HSE gives W2B [I4/mcm] a computed E_g of 0.0 eV. In experiments on it, the band gap is 0 eV (a metal, no gap).